DFT results

- In₄AlGa₃S₆Se₂, nanosheet: r2SCAN ionization potential 6.38 eV
- HfCoSi in Pnma, (001) surface, 10.5 Å film: r²SCAN+rVV10+SOC work function 3.72 eV
- hexagonal Co₃PdNi₂ in P-6m2, #187: PBEsol density of states within about 0.4 eV of the Fermi level 1.121 states/eV per atom, spin polarisation near the Fermi level -68.62 %, largest spin moment on one atom 1.790 μB
- rhombohedral Sc₂IrCo₃ in R-3m, #166, neutral Sc on the Ir site (Sc_{Ir}), 24 atoms/cell: PBEsol density of states within about 0.4 eV of the Fermi level 1.187 states/eV per atom
- ilmenite-type calcium metastannate, Re-for-Sn substitution, 1 in 8: HSE06 (remark: doubtful) theoretical widest gap near the Fermi level 2.474 eV [expt.: undoped CaSnO3 (R-3): band gap = 4.4 eV (powder, optical absorption)]
- orthorhombic Cu₃BiSe₄ in Pmn2₁, #31, (110)-oriented surface, film 10.4 angstroms in thickness: HSE06 theoretical band gap 0.00 eV
- monoclinic Zr₃MoRu₂Si₃ in Cm, #8, Nb atom occupying a Zr lattice site (Nb_{Zr}) (site 1 of 2), 1 out of 9: PET-MAD-S 1.6 (machine-learned potential) substitution energy 0.73 eV
- hexagonal ZrRh₆Ge₄ in P-6m2, #187, neutral vacancy on the Rh sublattice (V_{Rh}) (5-fold site), 33 atoms/cell: HSE12s density of states within about 0.4 eV of the Fermi level 0.311 states/eV per atom
- monoclinic MgCd₂Se₃ in Cm, #8, neutral vacancy on the Se sublattice (V_{Se}) (site 6 of 6), 24 atoms/cell: r2SCAN mean outward shift of the defect site's first shell of neighbours -0.224 Å, largest shift of a host atom 0.862 Å
- monoclinic NbPd in C2/m, #12, (100)-oriented surface, film 4.5 angstroms in thickness: r²SCAN+SOC work function 4.29 eV
- cubic Mg₃NiO₄ in Pm-3m, #221, Fe atom occupying a Ni lattice site (Fe_{Ni}), 1 out of 8: r2SCAN (remark: doubtful: the run may have ended in a false, metastable or unconverged electronic or spin state) net spin moment of the cell 2.089 μB
- rhombohedral LaAlO3 in R-3c, Na substituting for La, 1 in 8: HSE06 theoretical widest gap near the Fermi level 5.381 eV, theoretical gap between filled and empty levels 0.000 eV [expt.: undoped LaAlO3 (perovskite, R-3c): band gap = 5.6 eV]
- monoclinic RbInP in C2/m, #12: r2SCAN volume 29.1 Å³ per atom
- rhombohedral PtPd₃Bi₈ in R-3, #148, neutral native Bi interstitial (Biᵢ), 24 atoms/cell: r2SCAN (remark: doubtful: the cells may differ in a second way, such as a distortion that only some of them made, so their differences needn't come from the stated change) largest shift of a host atom 2.356 Å
- Au5Ag2Zn5 in C2/m, Pd substituting for Au (next to 4 Ag, 2 Au and 6 Zn), 1 in 15: PBEsol substitution energy -0.53 eV
- Zr2AgSe4 in I41/amd, Au substituting for Ag, 1 in 4: r2SCAN density of states within about 0.4 eV of the Fermi level 0.434 states/eV per atom
- Rh3P2 in C222, S substituting for P, 1 in 12: r2SCAN substitution energy 0.65 eV
- monoclinic Co₂Ge₃O₈ in C2/m, #12, (100)-oriented surface, film 4.8 angstroms in thickness: r²SCAN+rVV10 (remark: doubtful: it includes the strain energy of another functional's geometry) surface energy 0.87 J/m²
- orthorhombic CdIn₂SnAs₂P₂ in Fmm2, #42: PET-OMat-S (machine-learned potential) transverse speed of sound in a polycrystal 2.338 km/s, elastic Debye temperature 255.4 K
- B20 nickel monosilicide, Cr atom occupying a Si lattice site (Cr_{Si}), 1 out of 16: HSE06 density of states within about 0.4 eV of the Fermi level 0.217 states/eV per atom, spin polarisation near the Fermi level 1.04 %, net spin moment of the cell 4.611 μB, largest spin moment on one atom 3.665 μB
- tetragonal Sr₃Co₂O₄Cl₂ in I4/mmm, #139, (101)-oriented surface, film 7.6 angstroms in thickness: HSE12s (remark: doubtful: the run may have ended in a false, metastable or unconverged electronic or spin state) largest spin moment on one atom 2.629 μB
- La3Pd2CuAl3 in P31m, Gd substituting for La, 1 in 9: TASK density of states within about 0.4 eV of the Fermi level 0.444 states/eV per atom, spin polarisation near the Fermi level 0.40 %, net spin moment of the cell 7.259 μB, largest spin moment on one atom 6.863 μB
- Zr6N5 in C2/m: PBEsol lowest optical phonon at the zone centre (negative if imaginary) 171.0 cm⁻¹
- trigonal RbMgSbBr₆ in P312, #149: r²SCAN+D3(BJ) volume 35.8 Å³ per atom